compound	symmetry	system	method	remark	result	observed
tetragonal AlInB2Sb4	P-4m2	-	DFT (PBE)	-	mean atomic volume 25.2 Å³ per atom	-
monoclinic RbGeBrI2	Cm	-	DFT (PBEsol)	-	shortest center-to-vertex distance in the Rb coordination polyhedron 3.758 angstrom; distance from Rb to its farthest first-shell neighbor 4.170 angstrom	-
orthorhombic Ag2NiSn intermetallic	Pmn21	-0.8% (010) biaxial strain	DFT (PBEsol)	-	N(E) within ~0.2 eV of EF 0.468 states/eV per atom; E_strained − E_unstrained 0.807 meV per atom; mean in-plane stress σ∥ (positive = tensile) -0.911 GPa	-
hexagonal TiSiO4	P-6m2	-	DFT (PBE)	without LO-TO splitting	highest optical phonon frequency at Γ 1157 cm⁻¹	-
tetragonal HfTi2N3 (hafnium titanium nitride)	I4/mmm	(100) biaxial strain, ε∥ = +2.4%, ε⊥ = 0	DFT (PBEsol)	-	theoretical Eg 0.00 eV	-
hexagonal Ba3BPO7	P63mc	+0.75% [0001] uniaxial strain	r2SCAN meta-GGA	-	strain averaged over the two transverse directions -0.164 %	-
rhombohedral ZnSnO3 (zinc tin oxide)	R3m	-1.2% (0001) biaxial strain	PET-MAD-S 1.6+D3(BJ) (machine-learned potential)	-	mean atomic volume 11.6 Å³ per atom	-
trigonal Hg2STe	P3m1	using the Cd2STe cell parameters	PET-MAD-S 1.6+D3(BJ) (machine-learned potential)	-	elastic stiffness c44 10.51 GPa; polycrystalline Poisson's ratio ν (Hill average) 0.386; longitudinal sound velocity vl (polycrystalline) 2.972 km/s; transverse elastic wave velocity in the polycrystal 1.278 km/s; elastic-constant Debye temperature TD 139.2 K	-
cubic GaAl intermetallic	Pm-3m	-	LAK	-	N(E) within ~0.2 eV of EF 0.400 states/eV per atom	-
cubic Hg2Re2O7 (mercury rhenium oxide)	Fd-3m	-	PET-OMat-S (machine-learned potential)	-	compression modulus 173 GPa	-
zinc-blende ZnTe	-	-	MS2	-	mean atomic volume 27.9 Å³ per atom	volume = 28.08 Å³/atom (diffraction)
orthorhombic Ta3VS10 (tantalum vanadium sulfide)	Pmm2	at 3 GPa	optB88-vdW	-	mean atomic volume 21.3 Å³ per atom	-